Simulation summary

compound  symmetry  case  experiment  functional  remark  optical permittivity ε_opt
cubic sodium bromate  P2_13, No. 198  -  -  LDA  -  3.10
rhombohedral Sr3Cr2O8  R-3m, No. 166  -  -  PBE+U  -  4.94
scheelite-type europium(II) tungstate  -  at the r²SCAN equilibrium geometry  electronic permittivity = 3.24 (scheelite type)  r2SCAN with independent particles and r2SCAN's gap  -  10.7
spinel cadmium chromite  Fd-3m, No. 227  -  electronic permittivity = 4.6 (cubic spinel, single crystal, infrared reflectivity fit)  BLYP  -  6.06
Be3Al2Si6O18  P6/mcc  on the r2SCAN+rVV10 structure  -  r2SCAN  -  2.42
gadolinium aluminate perovskite  Pnma, No. 62  r2SCAN+rVV10 optimized structure  -  HSE06  on the structure from r²SCAN+rVV10  3.93
1T-zirconium disulfide  -  r2SCAN+rVV10 optimized structure  electronic permittivity = 9.23 (CdI2 type, in the basal plane, 298 K, infrared reflectance)  HSE06  on the structure from r²SCAN+rVV10  7.35
Li3BO3  P21/c  -  -  PBE+D3  -  2.66
α-aluminum oxide  R-3c, No. 167  at the r²SCAN equilibrium geometry  electronic permittivity = 3.1 (single crystal, 300 K)  r2SCAN with independent particles and G0W0's gap  -  2.75
monoclinic CaTe2O5  P2_1/c, No. 14  -  -  B3LYP  -  3.19
natisite-type Li2TiGeO5  -  -  -  PBE0  -  3.27
orthorhombic samarium aluminate  -  -  -  revPBE+D3  -  4.36
hexagonal gallium(II) sulfide  -  -  electronic permittivity = 7.2 (in the basal plane, at 295 K, by far-infrared transmission, on a single crystal)  HSE06+D3  -  5.89
jamesonite Pb4FeSb6S14  -  -  -  PBE+U  it relaxed far from the starting structure  11.5
CaF2  Fm-3m  -  electronic permittivity = 2.044 (fluorite, 200 K)  PBEsol  -  2.32
orthorhombic barium tetratitanate  Pmmn, No. 59  -  -  LDA  -  5.79
scheelite strontium tungstate  -  -  -  BLYP  -  3.35
yttrium orthoaluminate perovskite  -  -  electronic permittivity = 3.625 (orthorhombic distorted perovskite (Pbnm), single crystal, along b, 300 K, spectroscopic ellipsometry)  r2SCAN+D3  -  3.85
orthorhombic BiMn2O5  Pbam, No. 55  geometry optimized at the r²SCAN+U level  -  HSE06  on the structure from r²SCAN+U  6.48
Sr5Nb4O15  P-3c1  -  -  RPBE  -  4.76
paraelectric antimony sulfoiodide  -  r2SCAN+rVV10 optimized structure  SbSI (phase not stated): electronic permittivity = 10 (along c, 295 K)  HSE06  on the structure from r²SCAN+rVV10  8.69
alpha-Bi2O2(SeO3)  -  -  -  PBE  -  4.96
orthorhombic yttrium orthoferrite  Pnma, No. 62  -  -  PBEsol+U  on the crystal relaxed again in that  6.18
stibiocolumbite (NbSbO4)  -  -  -  LDA  -  6.52
RbCoF3  Pm-3m  -  electronic permittivity = 2.18 (infrared reflectivity fit)  BLYP  -  3.04
ferroelectric lithium niobate  -  -  electronic permittivity = 4.5 (single crystal, at 1060 nm, square of refractive index at 1.06 um)  PBE0  -  4.48
rock-salt lithium hydride  -  -  electronic permittivity = 3.6 (low temperature)  LDA  -  4.98
trigonal barium nickel tantalate  P-3m1, No. 164  -  -  PBE+D3  -  5.38
chalcocyanite (copper(II) sulfate)  -  at the r²SCAN equilibrium geometry  -  HSE06  on the structure from r²SCAN  3.00
orthorhombic perovskite samarium scandate  -  r2SCAN+rVV10 optimized structure  -  r2SCAN  -  4.47
monoclinic gallium telluride  -  -  electronic permittivity = 6.2  PBE0  -  6.96
chalcopyrite zinc germanium phosphide  -  at the r²SCAN equilibrium geometry  electronic permittivity = 10.07 (chalcopyrite)  r2SCAN with independent particles and r2SCAN's gap  -  10.8